Computed values

HSE06@PBE predicts that alpha-silicon nitride in No. 159 (-2.4% (10-10) biaxial strain, out-of-plane dimension fixed) has a calculated smallest valence-to-conduction band gap at the same k-point of 6.045 eV. In experiments on unstrained Si3N4 (P31c), the optical gap is 5.6 eV (powder, diffuse reflectance edge). DFT (PBEsol) gives cubic SnPb3S4 in No. 221 (with the lattice vectors of SnPb3Se4) a wavenumber of the lowest-lying optical phonon at the Brillouin zone centre (negative if imaginary) of -121.7 cm-1. rigid-ion Morse (force field) gives orthorhombic CaSrTi2O6 in No. 25 (-1.5% (001) biaxial strain, out-of-plane dimension fixed) (remark: doubtful) an energy difference ΔE with respect to the unstrained lattice of 6.847 meV atom⁻¹ and a mean in-plane stress σ∥ (positive = tensile) of -6.497 GPa. DFT (PBEsol) gives cubic FeCoAl2 in No. 225 (remark: doubtful) a DOS within ~0.2 eV of EF of 0.792 states/eV per atom.